With r2SCAN, we obtain for Ge substituting for Si (next to 4 Si, 7 Ti and 1 V) in Ti7VSi8 (Pmmm) (1 in 16) a mean density of states in a window of roughly ±0.4 eV centred on EF of 0.581 states/eV per atom.
With r2SCAN+D3(BJ), we obtain for a (11-20)-oriented rhombohedral ordered In0.4Ga0.6As0.2Sb0.8 surface (R3m) (6.6 Å film) (remark: doubtful: it includes the strain energy of another functional's geometry) an E_surf of 0.7 J m-2.
With MACE-MPA-0 (machine-learned potential), we obtain for a substitutional gold impurity at the chromium site (Au(Cr)) in rock-salt CrN (Fm-3m) (1 in 16) (remark: not the ground state) a substitutional energy of 4.6 eV.
With PBEsol, we obtain for hexagonal Gd6FeBi2 intermetallic (P-62m) (remark: doubtful) a lattice parameter along the a axis of 8.314 Å and a unit-cell parameter c of 4.115 Å. When it is measured, a = 8.352, c = 4.237 Å (120 K, diffraction).
Calculations on thortveitite-type Ca2As2O7 (C2/m) with HSE06 yield a lattice parameter along the a axis of 7.056 Å, a b-axis lattice constant of 9.357 Å and a unit-cell parameter c of 4.930 Å.
With HISS, we obtain for a (010)-oriented orthorhombic AgLaSrSTe2 surface (Cmcm) (14.4 Å film) an E_vac − E_CBM of 2.4 eV.
Calculations on a neutral S vacancy (next to 2 As) in a sheet of AsS2 (30-atom cell) with vdW-DF-C09 (remark: doubtful) yield a valence band maximum below the vacuum level of 5.4 eV.
With r2SCAN, we obtain for a neutral missing niobium atom (v(Nb)) (site 4 of 6) in orthorhombic Nb14RuPt intermetallic (Cmmm) (32-atom cell) an average outward breathing displacement of the defect's nearest neighbours of 0.006 Å and a largest displacement magnitude among host-lattice atoms of 0.084 Å.
With LDA, we obtain for a substitutional iodine impurity at the selenium site (I(Se)) in rhombohedral Y8SiSe3S4 (R-3m) (1 in 6) (remark: doubtful: it includes the strain energy of another functional's geometry) a substitutional energy of 1.9 eV.
Calculations on neutral magnesium on the copper site (Mg(Cu)) (6-fold site) in orthorhombic magnesium copper oxide MgCu2O4 (Imma) (28-atom cell) with PBEsol yield a mean density of states in a window of roughly ±0.4 eV centred on EF of 0.718 states/eV per atom, a spin polarization near EF of -21.51 %, a total magnetization of the cell of 3.648 μB and a largest local magnetic moment (spin contribution) of 0.513 μB.
With r2SCAN, we obtain for hexagonal hafnium aluminum boride Hf2AlB6 (P6/mmm) a formation energy from the elements of -0.7 eV per atom.
Calculations on Rh2CoSn (I4/mmm) with WC yield a net magnetic moment μ of 0.5 μB per atom. Measurements on it find a saturation moment per atom of 0.61 μB.
With PBEsol, we obtain for the (101) surface of Y5Sn3 (I4/mcm) (8.1 Å film) an E_surf of 1.1 J m-2.
With HSE06, we obtain for Na substituting for Si in Zr2Si (I4/mcm) (12.5% Na) a mean density of states in a window of roughly ±0.4 eV centred on EF of 0.424 states/eV per atom.
Calculations on NbCoPtAl (F222) with PBEsol yield a ρ of 10.91 g/cm^3, a nearest-neighbor distance averaged over all atoms of 2.678 Å and a mean Nb–neighbor distance (12 nearest neighbors) of 2.726 Å.
With HSE06, we obtain for a (010)-oriented orthorhombic hafnium titanium nitride Hf2TiN surface (Immm) (10.2 Å film) a mean density of states in a window of roughly ±0.2 eV centred on EF of 0.463 states/eV per atom.
Calculations on orthorhombic zirconium tantalum molybdenum sulfide ZrTa2MoS8 (Pmm2) with r2SCAN+D3(BJ) (remark: doubtful: two programs disagree under rVV10) yield a mean density of states in a window of roughly ±0.4 eV centred on EF of 0.353 states/eV per atom.
Calculations on the (100) surface of YRh3P (I4mm) (3.9 Å film) with vdW-DF-C09 (remark: doubtful: it includes the strain energy of another functional's geometry) yield an E_surf of 2.1 J m-2.
Calculations on a substitutional cobalt impurity at the nickel site (Co(Ni)) (8-fold site) in tetragonal hafnium iridium nickel silicide Hf2IrNi3Si4 (P-4m2) (1 in 12) with PET-OMat-S (machine-learned potential) yield a substitutional energy of -0.1 eV.
Calculations on a (010)-oriented orthorhombic scandium hafnium palladium germanide Sc2HfPd3Ge3 surface (Amm2) (11.6 Å film) with rev-vdW-DF2 (remark: doubtful: it includes the strain energy of another functional's geometry) yield an E_surf of 1.8 J m-2.
Calculations on a substitutional antimony impurity at the selenium site (Sb(Se)) (site 3 of 3) in trigonal ordered ZnSe0.375Te0.625 (P3m1) (1 in 9) with PBEsol yield a lattice parameter along the a axis of 4.167 Å, a unit-cell parameter c of 27.64 Å and a per-atom volume change ΔV/V0 of 0.677 %.
Calculations on a substitutional magnesium impurity at the titanium site (Mg(Ti)) (14-fold site) in tetragonal Ti3Ru intermetallic (P4/mmm) (1 in 24) with r2SCAN+SOC yield a substitutional energy of 0.7 eV.
Calculations on a neutral missing scandium atom (v(Sc)) (site 2 of 4) in tetragonal ordered Sc0.625Al0.375N (P-4) (32-atom cell) with B3PW91 (remark: doubtful: the cell, or its vacuum, may be too small for this result) yield a calculated max. energy gap near EF of 1.493 eV and a calculated E_LUMO − E_HOMO of 0.000 eV.
Calculations on cubic ScZrGa4 intermetallic (F-43m) with LDA yield a mean density of states in a window of roughly ±0.4 eV centred on EF of 0.423 states/eV per atom.
With HSE06, we obtain for a substitutional copper impurity at the cadmium site (Cu(Cd)) in tetragonal ordered Cd0.2Zn0.8O (I-4m2) (1 in 5) (remark: doubtful) a calculated max. energy gap near EF of 1.892 eV.
Calculations on tetragonal gold silicide Au4Si (I-42m) with r2SCAN yield a mean density of states in a window of roughly ±0.2 eV centred on EF of 0.102 states/eV per atom.
With HSE06, we obtain for a neutral Zn vacancy (next to 2 Ga and 1 Zn) in Ba3Zn4Ga2 (C2/m) (27-atom cell, from the pure elements) (remark: doubtful: it includes the strain energy of another functional's geometry) an E_form of 0.8 eV.
With rev-vdW-DF2, we obtain for a (110) slab of LaYInGa intermetallic (about 8 Å thick) a mean density of states in a window of roughly ±0.2 eV centred on EF of 1.201 states/eV per atom.
Calculations on a 2D form of monoclinic Pt2SnS2Se4 (C2/m) (1 layer) with PET-MAD-S 1.6 (machine-learned potential) (remark: doubtful: it includes the strain energy of another functional's geometry) yield a formation energy from the elements of -0.5 eV per atom.
Calculations on a substitutional titanium impurity at the palladium site (Ti(Pd)) in A15 PdV3 (1 in 8) with HSE06 yield a substitutional energy of 0.0 eV.
With r2SCAN, we obtain for a (001)-oriented orthorhombic tungsten molybdenum silicide WMo2Si6 surface (Fmmm) (13.6 Å film) a nearest-neighbor distance averaged over all atoms of 2.551 Å, a film thickness (nucleus to nucleus) of 11.32 Å and a shortest nearest-neighbor distance of 2.508 Å.
Calculations on CsBr3 (Pnma) with PET-OMat-S+D3(BJ) (machine-learned potential) yield a formation energy from the elements of -1.3 eV per atom. Measurements on it find a formation enthalpy of -1.121 eV/atom (298.15 K, National Bureau of Standards evaluation of measurements).